How well do first-principles methods describe NaTa3O8 (Ibam)?

### Volume
| source | value | notes |
|---|---|---|
| r2SCAN | 11.04 Å³/atom | calculated |
| measured | 11.05 Å³/atom | diffraction |